First-principles data

crystal, space group, case, functional, cell volume per atom [A^3/atom], measured
alpha-pentatantalum trisilicide, -, biaxially strained by +1.6% in the (001) plane, PET-OMat-S (machine-learned potential), 16.4, unstrained Ta5Si3 (I4/mcm): volume = 15.44 Å³/atom (diffraction)
ordered Sn0.5Si0.25Ge0.25O2, Pmmm, under uniaxial strain of +0.5% in the [100] direction, rigid-ion Morse (force field), 10.4, -